When LaAu [Pnma] is calculated with r2SCAN, the modulus of rigidity (G) is 18 GPa and the Young's modulus is 51 GPa.
We ran r2SCAN on the (310) facet of half-Heusler ThRhSb and found that its surface energy σ is 1.23 J m⁻².
When pyrochlore Y2Ti2O7 [Fd-3m] is calculated with HSE06, the Young's modulus E from the HSE06 hybrid functional is 287 GPa, the modulus of rigidity (G) is 112.9 GPa and the K$_{HSE06}$ is 207 GPa. In the lab, it shows a bulk modulus of 170.7 GPa (single crystal, resonant ultrasound spectroscopy).
We ran r2SCAN on CuCd$_2$GaSe$_4$ [I-42m] and found that its crystal density is 5.56 g/cm3, its decomposition energy ΔE$_d$ (compound minus competing phases) is 22 meV atom⁻¹ and its cohesive energy of the solid is 3.02 eV/atom.